{"compound": "In24V7PO56", "space_group": "Fmm2", "method": "DFT-r2SCAN", "volume [Å³/atom]": 12}
{"compound": "Cu4MnSe4", "space_group": "I-42m", "method": "r2SCAN+rVV10", "volume [Å³/atom]": 19}
{"compound": "Ti3Si", "space_group": "P63/mmc", "method": "DFT-r2SCAN", "volume [Å³/atom]": 15}
{"compound": "ordered Ba0.5Sr0.5TiO3", "space_group": "Fm-3m", "method": "DFT-r2SCAN", "volume [Å³/atom]": 12}
{"compound": "MgCo2Ge2", "space_group": "I4/mmm", "method": "DFT-r2SCAN", "volume [Å³/atom]": 15}
{"compound": "Fe14CoGe", "space_group": "Cmmm", "method": "DFT-r2SCAN", "volume [Å³/atom]": 12}
{"compound": "Ta2Ru", "space_group": "I4/mmm", "method": "DFT-r2SCAN", "volume [Å³/atom]": 16}
{"compound": "La2Pd4Cu3", "space_group": "C2/m", "method": "DFT-r2SCAN", "volume [Å³/atom]": 18}
{"compound": "ScZr2Bi", "space_group": "Cmcm", "method": "r2SCAN+rVV10", "volume [Å³/atom]": 24}
{"compound": "Cu2CdSnTe2S2", "space_group": "C2", "method": "DFT-r2SCAN", "volume [Å³/atom]": 25}
{"compound": "Mn2Pd3", "space_group": "Cmmm", "method": "DFT-r2SCAN", "volume [Å³/atom]": 15}
{"compound": "Mg2TiO4", "space_group": "Cmmm", "method": "r2SCAN+U", "volume [Å³/atom]": 11}
{"compound": "CrV2O5", "space_group": "C2/c", "method": "DFT-HSE06", "volume [Å³/atom]": 10}
{"compound": "Sr5Al6O14", "space_group": "Cmc2_1", "method": "DFT-HSE06", "volume [Å³/atom]": 14}
{"compound": "perovskite CaNbO3", "method": "r2SCAN+rVV10", "volume [Å³/atom]": 12}
{"compound": "NbAl2", "space_group": "P6_3/mmc", "method": "DFT-r2SCAN", "volume [Å³/atom]": 16}
{"compound": "Co2Ir", "space_group": "Cmcm", "method": "DFT-r2SCAN", "volume [Å³/atom]": 12}
{"compound": "Fe2GeO4", "space_group": "Pnma", "lab value": "Fe2GeO4 (Fd-3m): volume 10.63 Å³/atom (diffraction)", "method": "r2SCAN+U", "volume [Å³/atom]": 12}
{"compound": "thortveitite-type Mg2P2O7", "lab value": "volume 10.69 Å³/atom (diffraction)", "method": "DFT-r2SCAN", "volume [Å³/atom]": 11}
{"compound": "SrGeSe2", "space_group": "Pmc2_1", "method": "r2SCAN+rVV10", "volume [Å³/atom]": 26}
{"compound": "Mo2O5", "space_group": "I-4", "method": "r2SCAN+U", "volume [Å³/atom]": 14}
{"compound": "Al6C3N2", "space_group": "R-3m", "lab value": "Al6C3N2 (R3m): volume 11.08 Å³/atom (diffraction)", "method": "DFT-r2SCAN", "volume [Å³/atom]": 11}
{"compound": "PbMg8Cd7Se8S8", "space_group": "Cm", "method": "HSEsol", "volume [Å³/atom]": 26}
{"compound": "TiV3C2As2", "space_group": "P3m1", "method": "DFT-PBEsol", "volume [Å³/atom]": 12}
{"compound": "Ba4ZrN4", "space_group": "P-1", "method": "r2SCAN+rVV10", "volume [Å³/atom]": 22}
{"compound": "Cd4SiS6", "space_group": "Cc", "lab value": "volume 22.78 Å³/atom (diffraction)", "method": "DFT-r2SCAN", "volume [Å³/atom]": 23}
{"compound": "CaZnIn", "space_group": "Pnma", "method": "r2SCAN+rVV10", "volume [Å³/atom]": 23}
{"compound": "Mg16MnCo15Ge16", "space_group": "I-42m", "method": "DFT-r2SCAN", "volume [Å³/atom]": 15}
{"compound": "Bi2(SO4)3", "space_group": "C2/c", "method": "r2SCAN+rVV10", "volume [Å³/atom]": 14}
{"compound": "ordered ZnSe0.8S0.2", "space_group": "I-4", "method": "DFT-r2SCAN", "volume [Å³/atom]": 22}
{"compound": "LuIn23Al8P32", "space_group": "P-42m", "method": "r2SCANh", "volume [Å³/atom]": 24}
{"compound": "Lu3Fe7Co2", "space_group": "R-3m", "method": "DFT-r2SCAN", "volume [Å³/atom]": 15}